* Sr2CaTi3O9 (Pm): DFT-r2SCAN lattice constant a 5.505 Å, lattice constant b 23.21 Å, lattice constant c 5.509 Å, density 4.747 g/cm³, mean distance to the nearest neighbour 2.022 Å, β of the conventional cell 90.12 °
* SnPt2S2Se4 (P3m1): r2SCAN+D3(BJ) lattice constant a 3.700 Å, lattice constant c 16.57 Å, density 7.515 g/cm³, mean distance to the nearest neighbour 2.526 Å, shortest distance from S to its first shell of neighbours 2.433 Å, longest distance from S to its first shell of neighbours 2.590 Å
* cubic Xe (Fm-3m): HSE06+D3 lattice constant a 6.614 Å, density 3.014 g/cm³, mean distance to the nearest neighbour 4.677 Å, shortest distance from Xe to another atom 4.677 Å; vs observed: a = 6.25 Å (fcc); Xe (solid, Fm-3m): density 3.77 g/cm³ (solidified gas)
* monoclinic Hf3CN2 (C2/m), ordered, space group C2/m, 50% unlike pairs: DFT-r2SCAN lattice constant a 16.72 Å, lattice constant b 3.221 Å, lattice constant c 5.579 Å, density 13.49 g/cm³, mean distance to the nearest neighbour 2.259 Å, β of the conventional cell 109.5 °
* orthorhombic Zn6TiY5 (Immm): DFT-r2SCAN lattice constant a 4.938 Å, lattice constant b 6.921 Å, lattice constant c 14.86 Å, density 5.785 g/cm³, mean distance to the nearest neighbour 2.881 Å
* orthorhombic Ni5IrTaTi (Pmm2), (010) plane strained biaxially by -1.5%: DFT-r2SCAN lattice constant a 3.594 Å, lattice constant b 3.765 Å, lattice constant c 7.134 Å, density 12.29 g/cm³, mean distance to the nearest neighbour 2.510 Å, shortest distance from Ir to its first shell of neighbours 2.532 Å
* rhombohedral IrLa2Ba (R-3m), (0001) plane strained biaxially by +0.5%: DFT-r2SCAN lattice constant a 4.313 Å, lattice constant c 31.05 Å, density 6.047 g/cm³, mean distance to the nearest neighbour 3.243 Å, shortest distance from Ir to its first shell of neighbours 2.886 Å, longest distance from Ir to its first shell of neighbours 2.886 Å
* LiH3O2 (C2/m): HSE06+D3 lattice constant a 7.271 Å, lattice constant b 8.193 Å, lattice constant c 3.114 Å, density 1.597 g/cm³, mean distance to the nearest neighbour 1.147 Å, β of the conventional cell 109.8 °; vs observed: a = 7.37, b = 8.26, c = 3.19 Å (diffraction, on the paper's own axes), density 1510 kg/m³ (monoclinic, 298 K)
* tetragonal Al2AgLiSe4 (I-42m): DFT-PBEsol lattice constant a 5.521 Å, lattice constant c 12.23 Å, density 4.318 g/cm³, mean distance to the nearest neighbour 2.447 Å
* monoclinic CH3F (P21/c): HSE06+D3 lattice constant a 3.928 Å, lattice constant b 7.482 Å, lattice constant c 6.781 Å, density 1.239 g/cm³, mean distance to the nearest neighbour 1.151 Å, β of the conventional cell 113.7 °
* CuAu-ordered InCuS2: DFT-HSE06 lattice constant a 3.944 Å, lattice constant c 5.517 Å, density 4.693 g/cm³, mean distance to the nearest neighbour 2.374 Å, shortest distance from S to its first shell of neighbours 2.340 Å, longest distance from S to its first shell of neighbours 2.477 Å; vs observed: a = 3.932, c = 5.498 Å (single crystal, single-crystal X-ray diffraction); InCuS2 (chalcopyrite, I-42d): density 4.71 g/cm³
* rhombohedral AgCa2LiCl6 (R3), (0001) plane strained biaxially by +2%: DFT-HSE06 lattice constant a 6.959 Å, lattice constant c 18.26 Å, density 2.652 g/cm³, mean distance to the nearest neighbour 2.623 Å, shortest distance from Cl to its first shell of neighbours 2.537 Å, longest distance from Cl to its first shell of neighbours 3.104 Å
* monoclinic C4H2N2O4 (P21/c), at 4.5 gigapascals: rVV10 lattice constant a 4.818 Å, lattice constant b 8.414 Å, lattice constant c 6.155 Å, density 2.278 g/cm³, mean distance to the nearest neighbour 1.164 Å
* monoclinic Nb2Ca2O7 (C2/m), (001) plane strained biaxially by +1%: DFT-r2SCAN lattice constant a 6.868 Å, lattice constant b 9.761 Å, lattice constant c 5.417 Å, density 3.525 g/cm³, mean distance to the nearest neighbour 1.941 Å, shortest distance from O to its first shell of neighbours 1.834 Å; vs observed: unstrained Nb2Ca2O7 (phase not stated): density 4.496 g/cm³ (from XRD lattice parameters)
* hexagonal ScI3 (P63/m), relaxed from P63/m: HSE06+D3 lattice constant a 10.48 Å, lattice constant c 3.794 Å, density 3.919 g/cm³, mean distance to the nearest neighbour 2.904 Å, shortest distance from Sc to another atom 2.904 Å; vs observed: ScI3 (R-3): density 4.65 g/cm³
* rhombohedral Ni3IrTi3Si5 (R3m): DFT-r2SCAN lattice constant a 3.894 Å, lattice constant c 40.35 Å, density 6.131 g/cm³, mean distance to the nearest neighbour 2.374 Å, shortest distance from Si to its first shell of neighbours 2.310 Å, longest distance from Si to its first shell of neighbours 3.001 Å
* beta-TeO3, -1.6% strain applied along the [0001] axis: DFT-HSE06 lattice constant a 4.995 Å, lattice constant c 12.80 Å, density 6.327 g/cm³, mean distance to the nearest neighbour 1.902 Å, shortest distance from Te to its first shell of neighbours 1.902 Å, longest distance from Te to its first shell of neighbours 1.902 Å; vs observed: unstrained TeO3 (R-3c): a = 4.896, c = 13.022 Å (diffraction), density 5.07 g/cm³
* tetragonal PdMn3Ti4 (P4/mmm), +0.8% strain applied along the [110] axis: DFT-r2SCAN (remark: doubtful) lattice constant a 4.320 Å, lattice constant c 6.061 Å, density 6.794 g/cm³, mean distance to the nearest neighbour 2.615 Å, shortest distance from Mn to its first shell of neighbours 2.591 Å, longest distance from Mn to its first shell of neighbours 2.688 Å
* Ga5N4Sb (R3m), -0.5% biaxial strain in the (0001) plane: r2SCAN+rVV10 lattice constant a 3.154 Å, lattice constant c 49.92 Å, density 6.099 g/cm³, mean distance to the nearest neighbour 2.019 Å, shortest distance from Sb to its first shell of neighbours 2.698 Å, longest distance from Sb to its first shell of neighbours 2.698 Å
* InAl3N3As (Cm): DFT-PBEsol (remark: doubtful: the k-mesh, or the interpolation on it, may be too coarse) lattice constant a 13.11 Å, lattice constant b 3.185 Å, lattice constant c 6.928 Å, mean distance from the As site to its 4 nearest neighbours 2.595 Å
* C10H12Cl2CuN4O2 (P-1): r2SCAN+D3(BJ) lattice constant a 3.752 Å, lattice constant b 7.320 Å, lattice constant c 11.38 Å, density 1.903 g/cm³, mean distance to the nearest neighbour 1.253 Å; vs observed: a = 3.784, b = 7.42, c = 11.566 Å (single crystal, 123 K, single-crystal X-ray diffraction, on the paper's own axes)
* zircon VLuO4, +1% strain applied along the [110] axis: DFT-r2SCAN lattice constant a 7.044 Å, lattice constant c 6.225 Å, density 6.235 g/cm³, mean distance to the nearest neighbour 1.801 Å, shortest distance from V to its first shell of neighbours 1.711 Å, longest distance from V to its first shell of neighbours 1.711 Å; vs observed: VLuO4 (zircon-type, I41/amd): density 6.266 g/cm³ (single crystal, 296 K, X-ray density, single-crystal X-ray diffraction); unstrained VLuO4 (I41/amd): a = 7.024, c = 6.229 Å (single crystal, 296 K, single-crystal XRD)
* hexagonal NiAgS2 (P63/mmc), (0001) plane strained biaxially by +2.25%: DFT-r2SCAN lattice constant a 3.435 Å, lattice constant c 14.14 Å, density 5.300 g/cm³, mean distance to the nearest neighbour 2.318 Å, shortest distance from Ag to its first shell of neighbours 2.368 Å, longest distance from Ag to its first shell of neighbours 2.368 Å
* NaSrPbNbO6 (F-43m): DFT-HSE06 lattice constant a 8.152 Å, density 6.213 g/cm³, mean distance to the nearest neighbour 2.160 Å